Calculated properties

Ba2CoReO6 [Fm-3m, cubic], neutral V_Co, 40 atoms/cell
functional: r2SCAN
remark: not the ground state
average outward displacement of the defect's nearest neighbors: 0.069 Å
maximum host-atom displacement Δr_max: 0.071 Å

Co2ZnGe [P4/mmm], Pd substituting for Co, 1 in 16
functional: r2SCAN
a: 2.862 Å
unit cell dimension c: 5.783 Å
average of the 14 shortest interatomic distances from the doping site: 2.694 Å
volume change per atom: 3.172 %

NpSi3 [P4/mmm, tetragonal]
functional: PBEsol+SOC
mean density of states in a window of roughly ±0.4 eV centred on EF: 0.986 states/eV per atom
highest spin moment of any atom: 1.321 μ_B
magnitude of the largest atomic orbital magnetic moment: 1.099 μ_B

BaPd3Ga2 [P6/mmm], Zn substituting for Pd, 1 in 18
functional: HSE06
mean density of states in a window of roughly ±0.4 eV centred on EF: 0.312 states/eV per atom

Zr10Ga3Bi3 [P-62m, hexagonal], neutral Bi_Zr (next to 3 Bi, 2 Ga and 10 Zr), vs. pure elements, 32 atoms/cell
functional: r2SCAN
ΔEf: 2.20 eV

paratellurite (TeO2), W_Te, substituted fraction x = 1/8
functional: LDA
total magnetization of the cell: 2 μ_B
highest spin moment of any atom: 1.416 μ_B

Ti5GeSb2(101) surface [I4/mcm, tetragonal], 4.6 Å slab
functional: PBEsol
surface energy: 1.54 J m-2

TaRuRh2 [P4/mmm, tetragonal]
functional: r2SCAN
a: 3.848 Å
unit cell dimension c: 3.900 Å

La2Pt3InGe4 [P-4m2, tetragonal], neutral Ge_Pt (5-fold site), 30 atoms/cell
functional: SG4
mean density of states in a window of roughly ±0.4 eV centred on EF: 0.305 states/eV per atom

lonsdaleite Si
functional: HSE06
theoretical largest gap near EF: 1.149 eV
theoretical gap between the highest occupied and lowest unoccupied levels: 1.149 eV
observed: band gap = 1.2 eV (4-layer polytype, optical transmission)

Ca2AsH [P4/nmm]
functional: PBEsol+D4+SOC
atomic volume: 19.0 Å^3/atom

Sc2CuGe2(010) surface [C2/m, monoclinic], 8.1 Å slab
functional: rev-vdW-DF2
WF: 4.01 eV

TaAlSi(0001) surface [P3212, trigonal], 9.0 Å slab
functional: r2SCAN
average nearest-neighbor distance ⟨dNN⟩: 2.614 Å
slab thickness d between the centres of the outermost atoms: 6.768 Å
min. internuclear distance: 2.590 Å

Ta2Nb2Ru(101) surface [I4/mmm, tetragonal], 9.4 Å slab
functional: PBEsol
surface energy: 3.03 J m-2

ordered V3Te1.5Se0.5 [Amm2, orthorhombic]
functional: PET-OMat-S (machine-learned potential)
remark: doubtful: it includes the strain energy of another functional's geometry
formation energy referenced to the I4/mmm phases of V3Te2 and V3Se2: 1.082 meV atom⁻¹

In2GaN3 [Cc, monoclinic], neutral O_i, vs. pure elements, 36 atoms/cell
functional: r2SCAN
ΔEf: 0.91 eV

La3Bi2Se(10-10) surface [P-3m1, trigonal], 11.7 Å slab
functional: PBEsol
surface energy: 1.26 J m-2

HfRuPdGa [I-4m2], (100) surface, 6.3 Å film
functional: r2SCAN
mean density of states in a window of roughly ±0.2 eV centred on EF: 0.708 states/eV per atom

TiRuFeGe(110) surface [F-43m, cubic], 6.2 Å slab
functional: r2SCAN+rVV10
remark: doubtful
highest spin moment of any atom: 2.459 μ_B

Pt2Cu3Al2(11-20) surface [R3m, rhombohedral], 6.9 Å slab
functional: HSE06
remark: doubtful: it includes the strain energy of another functional's geometry
surface energy: 1.46 J m-2

Mo, (001)-oriented slab, thickness ~8 Å, W replacing the outermost Mo atoms
functional: r2SCAN
WF: 4.27 eV

Sc4P3S [Cmmm, orthorhombic]
functional: PBEsol
mean density of states in a window of roughly ±0.4 eV centred on EF: 0.240 states/eV per atom

KRbU2O6 [Fm-3m, cubic]
functional: SevenNet-l3i5 (machine-learned potential)
atomic volume: 16.4 Å^3/atom

In2Al3P3Sb2 [R3m], (11-20) surface, 8.3 Å film
functional: LDA (VWN)
theoretical band gap: 0.94 eV